Simulation summary

[r2SCAN meta-GGA] one-dimensional long-period superstructure PdCu3 in P4/mmm, no. 123: density of states within about 0.4 eV of the Fermi level = 0.268 states/eV per atom
[DFT (PBE)] Cd2AsI in R3m, no. 160: bulk modulus = 15 GPa
[PET-OMat-S (machine-learned potential)] V2WNb in Fm-3m: lowest optical phonon at the zone centre (negative if imaginary) = 158.0 cm⁻¹
[DFT-LDA] PbLaNi2S6 in Fm-3m, no. 225: density of states within about 0.2 eV of the Fermi level = 0.682 states/eV per atom
[SevenNet-0 (machine-learned potential)] Ni3GeSi2 in Pm, no. 6, -1% [001] uniaxial strain: energy relative to the unstrained cell = 0.121 meV/atom, uniaxial stress, positive in tension = -0.311 GPa
[r2SCAN meta-GGA] Na2Mn3InO8 in R-3m: magnetic moment = 0.71 μB per atom
[r2SCAN meta-GGA] LuSiGeNbO8 in I-4m2, no. 119: electron effective mass = 2.55 electron masses
[MACE-MPA-0 (machine-learned potential)] VFe3N in P4/mmm, -1% biaxial strain in the (110) plane: volume = 10.8 Å³ per atom
[HSE06@PBE] La4N2Se3 in Pnnm, no. 58, constrained to the La4N2S3 lattice: computed smallest direct gap = 2.318 eV
[DFT (PBE)] Hf2HF in P-4m2, no. 115, under an applied pressure of 6 GPa: density of states within about 0.2 eV of the Fermi level = 0.486 states/eV per atom, mean Fermi velocity = 3.364 10⁵ m/s
[PBE+D3] CuSbTe2 in R3m: density of states within about 0.2 eV of the Fermi level = 0.374 states/eV per atom
[MACE-MPA-0 (machine-learned potential)] Mn5NiSnGe in Amm2, -1.5% uniaxial strain along [001]: volume = 13.2 Å³ per atom
[LAK] Hf3TiAl2C2 in P3m1, no. 156, ε_biax = +1.5% in the (10-10) plane: density of states within about 0.2 eV of the Fermi level = 0.294 states/eV per atom
[DFT (PBEsol)] SnSi4C5 in P3m1, -1% uniaxial strain along [0001]: mean transverse strain = 0.123 %
[PBEsol+D3] Cd3Be3SSe5 in P3m1, no. 156: computed smallest direct gap = 1.021 eV
[DFT (PBEsol)] ferberite (FeWO4) in P2/c, spins alternating (001) planes (remark: doubtful: it includes the strain energy of another functional's geometry): energy relative to the ferromagnetic start = 96.77 meV per Fe atom
[DFT (PBE)] YbMg2SbBi in P3m1, no. 156, -2.25% [0001] uniaxial strain, lateral dimensions fixed: mean distance to the nearest neighbour = 2.962 Å, shortest distance from Mg to its first shell of neighbours = 2.881 Å
[rVV10] h-BN in P63/mmc: volume = 9.1 Å³ per atom; vs measured: volume 9.04 Å³/atom (diffraction)
[DFT (PBEsol)] LuSbAs in C2, no. 5, +3% [010] uniaxial strain: lattice constant a = 5.737 Å, lattice constant b = 5.806 Å, lattice constant c = 16.79 Å, density = 8.826 g/cm³, mean distance to the nearest neighbour = 2.834 Å, shortest distance from As to its first shell of neighbours = 2.670 Å
[DFT (PBE)] Pb2HfTiO6 in Amm2, no. 38: volume = 13.9 Å³ per atom
[r2SCAN+D3(BJ)-ATM] DyZnTl in P6_3/mmc, no. 194, constrained to the LaZnTl lattice: magnetic moment = 1.62 μB per atom
[DFT (PBE)] CsCl-type ruthenium monosilicide in Pm-3m, no. 221, under an applied pressure of 3 GPa: lattice constant a = 2.928 Å, density = 8.542 g/cm³, mean distance to the nearest neighbour = 2.536 Å, shortest distance from Si to its first shell of neighbours = 2.536 Å, longest distance from Si to its first shell of neighbours = 2.536 Å, change in volume = -1.150 %; vs measured: RuSi (α, CsCl type, Pm-3m) at ambient pressure: a = 2.9 Å; RuSi (β, B2, Pm-3m) at ambient pressure: density 8.5 g/cm³
[rev-vdW-DF2] WMoSTe3 in Pmc2_1, no. 26, ε_biax = +2% in the (001) plane: hole mass (harmonic mean over directions) = 1.442 m_e, energy relative to the unstrained cell = 9.468 meV/atom, mean in-plane stress, positive in tension = 3.172 GPa
[DFT (PBEsol)] Ir2GeSi in Pmn21: density = 13.69 g/cm³, mean distance to the nearest neighbour = 2.451 Å, lattice constant a = 3.360 Å, lattice constant b = 5.582 Å, lattice constant c = 6.275 Å, mean distance from the Ir site to its 10 nearest neighbours = 2.679 Å
[DFT-LDA] SmPd2Ga2 in I4/mmm: density of states within about 0.2 eV of the Fermi level = 2.421 states/eV per atom, spin polarisation near the Fermi level = 78.49 %, largest spin moment on one atom = 5.458 μB
[DFT (PBEsol)] Na3AgO in Pm-3m: hole mass (harmonic mean over directions) = 0.299 m_e, shear modulus (Hill average) = 19.44 GPa, Young's modulus (Hill average) = 48.21 GPa, elastic constant C11 = 60.81 GPa, elastic constant C12 = 15.94 GPa
[SevenNet-l3i5 (machine-learned potential)] Nb4Ag in I4/mmm, no. 139 (remark: doubtful: it relaxed to a cell whose proportions differ from the given one's by over 8%): formation energy = 0.09 eV per atom
[r2SCAN meta-GGA] Zn2As2O7 (zinc pyroarsenate) in C2/m, no. 12: electron effective mass = 0.31 electron masses
[r2SCAN meta-GGA] fcc platinum: elastic constant C44 = 62.74 GPa, Poisson's ratio (Hill average) = 0.406, longitudinal speed of sound in a polycrystal = 4.055 km/s, transverse speed of sound in a polycrystal = 1.612 km/s, elastic Debye temperature = 218.9 K; vs measured: C44 76.5 GPa (fcc), Poisson's ratio 0.38 (293 K), longitudinal speed of sound 4080 m/s (fcc, 293 K), transverse speed of sound 1730 m/s (293 K), Debye temperature 229 K (calorimetric, low-temperature limit)
[r2SCAN meta-GGA] CuFe2Co2Ni7 in P-4m2, no. 115: density of states within about 0.4 eV of the Fermi level = 0.764 states/eV per atom, spin polarisation near the Fermi level = -64.05 %, largest spin moment on one atom = 3.012 μB
[PET-MAD-S 1.6 (machine-learned potential)] Ga3AlAs2Bi2 in Pm, no. 6: volume = 27.3 Å³ per atom
[HSE06 hybrid DFT] Ge3Sc2Se3Te3 in C2/m, no. 12: computed band gap = 0.85 eV